First-principles data

Q: What does rMS-RPBEl give for BS [Fmm2] (on the lattice of BSe)?
A: The theoretical electronic band gap is 1.95 eV.
As measured, unstrained BS (rhombohedral layered r-BS, R-3m) has a band gap of 3.1 eV (powder, 300 K, UV-visible absorption spectroscopy).

Task: estimate the evGW@r²SCAN result for Mg5CdZn2O8 [P4/mmm] (under 10 GPa pressure).
Answer: theoretical electronic band gap 3.43 eV

Q: What does HSE06+D3(BJ) give for Hf2TiSe4S2 [C2/m]?
A: The theoretical electronic band gap is 0.82 eV.

Task: estimate the HSEsol result for SrCaAlGa [F-43m].
Answer: theoretical electronic band gap 0.00 eV

Task: estimate the HSE06 result for RbCuSe [P6_3/mmc] (with the lattice vectors of KCuSe).
Answer: theoretical electronic band gap 1.56 eV

Task: estimate the HSE06 result for In4SnS3 [I4/mmm] (with the lattice vectors of In4GeS3).
Answer: theoretical electronic band gap 0.00 eV

Task: estimate the RS-DDH result for Sr2HfPtO6 [C2/m].
Answer: theoretical electronic band gap 3.73 eV

Q: What does HSE06 give for Mn2Co3Al [Cmmm] ((100) plane strained biaxially by +1.5%)?
A: The theoretical electronic band gap is 0.00 eV.

Q: What does r2SCAN give for KRb3Cl4F4 [Amm2]?
A: The theoretical electronic band gap is 3.30 eV.

Task: estimate the HSE12s result for MgCdSi2Sb4 [I-4].
Answer: theoretical electronic band gap 1.26 eV

Q: What does rVV10 give for TiWSe2Te2 [P3m1] (with the lattice vectors of NbWSe2Te2)?
A: The theoretical electronic band gap is 0.00 eV.

Q: What does r2SCAN give for V2IrC [R3m] (ε_[11-20] = +1%, uniaxial)?
A: The theoretical electronic band gap is 0.00 eV.

Q: What does HSE06 give for cubic cesium potassium antimonide ((001) plane strained biaxially by -3%)?
A: The theoretical electronic band gap is 1.65 eV.
Experiment gives CsK2Sb (cubic, Fm-3m) a band gap of 1.0 eV (p-type photocathode).

Task: estimate the HSE06 result for OsAlO4 [P2_1/c] (remark: doubtful).
Answer: theoretical electronic band gap 0.78 eV

Q: What does HSE06 give for MgHg3S2Te2 [R3m] (-1% biaxial strain in the (0001) plane)?
A: The theoretical electronic band gap is 0.00 eV.

Task: estimate the HSE06 result for La2CF2 [P-3m1].
Answer: theoretical electronic band gap 1.60 eV

Q: What does HSE06 give for MgZn4S3Se2 [R3m] (ε_[1-100] = +3.6%, uniaxial)?
A: The theoretical electronic band gap is 2.46 eV.

Task: estimate the HSE12s result for In3GaN2SbAs [Cm].
Answer: theoretical electronic band gap 0.00 eV

Q: What does DD-r²SCANH give for scheelite-type zirconium germanate ((001) plane strained biaxially by +3%)?
A: The theoretical electronic band gap is 6.12 eV.

Q: What does LDA give for ScPS [P4/nmm] (with the lattice vectors of ScAsS)?
A: The theoretical electronic band gap is 0.00 eV.

Q: What does MS-B86bl give for WV [Fd-3m]?
A: The theoretical electronic band gap is 0.00 eV.

Task: estimate the r²SCAN+rVV10 result for SnSe [P3m1] (on the lattice of SnS).
Answer: theoretical electronic band gap 0.00 eV
Experiment gives unstrained SnSe (orthorhombic distorted rock salt) a band gap of 0.9 eV (300 K, indirect).

Q: What does HSE06 give for Li2CO3 [P63/mcm]?
A: The theoretical electronic band gap is 5.82 eV.
Experiment gives Li2CO3 (C2/c) an optical gap of 7.5 eV (roughly, between 7.1 and 7.6 eV by the onset's assumed shape, at 295 K, by reflection electron energy loss spectroscopy).

Q: What does HSE06 give for CaTe [F-43m] (at 1.5 GPa)?
A: The theoretical electronic band gap is 3.73 eV.
In experiments on CaTe (Fm-3m) at ambient pressure, the optical gap is 4.1 eV.

Task: estimate the HISS result for TiMo2Al9 [Fmmm].
Answer: theoretical electronic band gap 0.00 eV

Task: estimate the DD-r²SCANH result for Zr3S2Se4 [P-3m1].
Answer: theoretical electronic band gap 1.08 eV

Task: estimate the HSE06 result for zinc silicate-II.
Answer: theoretical electronic band gap 4.74 eV
As measured, Zn2SiO4 (willemite, R-3) has a band gap of 5.4 eV.

Task: estimate the PBEsol+D3(BJ) result for CsNa2P [Pmmn].
Answer: theoretical electronic band gap 0.50 eV

Task: estimate the DSH result for Ca5As8 [C2/m].
Answer: theoretical electronic band gap 1.28 eV

Q: What does PBEsol give for Y3AlN [Pm-3m]?
A: The theoretical electronic band gap is 0.00 eV.

Task: estimate the r2SCAN result for Nb3W3Mo3MnFe2 [Imm2] (remark: doubtful).
Answer: theoretical electronic band gap 0.00 eV

Task: estimate the HISS result for Ti3Cu4 [I4/mmm] (+0.5% uniaxial strain along [001]).
Answer: theoretical electronic band gap 0.00 eV